Simulation summary

With hybrid DFT (HSE06), we obtain for TlCoSi (#11) a theoretical energy band gap of 0.0 eV.
With PET-OMat-S+D3(BJ) (machine-learned potential), we obtain for ThMgN₂ (#59) a ΔEf of -1.4 eV per atom.
Calculations on half-Heusler PtMgSb (#216) with vdW-DF-cx yield an average DOS within approximately ±0.2 eV of the Fermi level of 0.418 states/eV per atom and a mean Fermi speed of 7.959 10⁵ m/s.
Calculations on PbHg₂SSe₂ (#156) with DFT (r2SCAN) yield a ρ of 7.038 g/cm³, an average distance from each atom to its closest neighbor of 2.679 Å, an a of 4.345 Å, a lattice parameter c of 23.04 Å and a ⟨dNN⟩ (Pb site, 4-fold coordination) of 2.917 Å.
Calculations on Ta2WB2 (P4/mbm) with BEEF-vdW yield an atomic volume of 12 A^3/atom.
With DFT (r2SCAN), we obtain for GaNiTa (#107) an atomic volume of 14 A^3/atom.
Calculations on Zr2CrAu (Fm-3m) with hybrid DFT (HSE06) (remark: doubtful: a missing or small moment may come from starting with too little spin, or none) yield an average DOS within approximately ±0.2 eV of the Fermi level of 0.921 states/eV per atom, a mean Fermi speed of 3.230 10⁵ m/s, a Hill shear modulus of 43.20 GPa, an E_Hill of 118.1 GPa, an elastic stiffness coefficient c11 of 211.2 GPa and an elastic stiffness coefficient c12 of 115.2 GPa.
With DFT (r2SCAN), we obtain for VCsSe₃ (#20) an a of 7.627 Å, a lattice constant b of 13.30 Å, a lattice parameter c of 5.766 Å, a ρ of 4.778 g/cm³ and an average distance from each atom to its closest neighbor of 2.606 Å.
With MACE-MPA-0 (machine-learned potential), we obtain for sodium metazirconate (Na₂ZrO₃) (#65) (remark: without LO-TO splitting) a highest phonon wavenumber at q = 0 (without LO–TO splitting) of 545 cm^-1.
Calculations on Ga₃SeP₂ (#71) with PET-OMat-S (machine-learned potential) yield a K0 of 74 GPa.
Calculations on zinc metatitanate (ZnTiO₃) (#36) with DFT (PBEsol) (remark: doubtful) yield a hole effective mass mh* harmonically averaged over directions of 1.745 mₑ.
With vdW-DF3-opt1, we obtain for AlZnY₂ (#123) an atomic volume of 22 A^3/atom.
With DFT (PBEsol), we obtain for barium platinate (BaPtO₃) (#12) a mean clamped-ion dielectric constant of 5.164 and an orientationally averaged refractive index in the long-wavelength limit of 2.272.
With DFT (r2SCAN), we obtain for RuPb4P4 (P1) a softest optical mode frequency at q = 0 (negative if unstable) of 54.63 cm^-1.
With r2SCAN+rVV10, we obtain for C₂F₆O₃ (#2) (at 3 GPa) an atomic volume of 10 A^3/atom. In the lab, C2F6O3 (P-1) at ambient pressure shows a volume of 12.73 Å³/atom (diffraction).
Calculations on Al₄CuRu (#156) with PBEsol+DMFT yield a theoretical energy band gap of 0.0 eV.
With PET-OMAD-S (machine-learned potential), we obtain for YScCSe (P-6m2) a softest optical mode frequency at q = 0 (negative if unstable) of 84.82 cm^-1.
With PET-MAD-S 1.6 (machine-learned potential), we obtain for scheelite-type zirconium germanate (ε_biax = +1.5% in the (001) plane, all other strains zero) (remark: without LO-TO splitting) a highest phonon wavenumber at q = 0 (without LO–TO splitting) of 751 cm^-1. Experiment gives unstrained ZrGeO4 (I41/a) a highest zone-centre phonon of 802 cm⁻¹ (powder, Raman spectroscopy).
With hybrid DFT (HSE06), we obtain for MgLa2Al7 (P-4m2) an average DOS within approximately ±0.2 eV of the Fermi level of 0.461 states/eV per atom.
With DFT (LDA), we obtain for AuSr₂ (#225) an average DOS within approximately ±0.2 eV of the Fermi level of 0.987 states/eV per atom, a mean Fermi speed of 3.886 10⁵ m/s, a Hill shear modulus of 8.33 GPa, an E_Hill of 22.95 GPa, an elastic stiffness coefficient c11 of 61.66 GPa and an elastic stiffness coefficient c12 of 15.74 GPa.
Calculations on Ca₂PCl (#166) with DFT (PBEsol) yield a hole effective mass mh* harmonically averaged over directions of 0.692 mₑ, a Hill shear modulus of 23.74 GPa, an E_Hill of 59.19 GPa, an elastic stiffness coefficient c11 of 81.03 GPa and an elastic stiffness coefficient c12 of 25.22 GPa.
Calculations on strontium metaniobate (SrNb₂O₆) (#162) with DFT (r2SCAN) yield an atomic volume of 14 A^3/atom. In experiments on SrNb2O6 (P21/c), the volume is 13.18 Å³/atom (diffraction).
Calculations on SnCuLa₃Se₇ (#173) (biaxially strained by -2.4% in the (0001) plane) with DFT (r2SCAN) yield a static k value of 16.
With DFT (PBEsol), we obtain for Cd4MgHgSe5Te (Cm) a softest optical mode frequency at q = 0 (negative if unstable) of 22.75 cm^-1.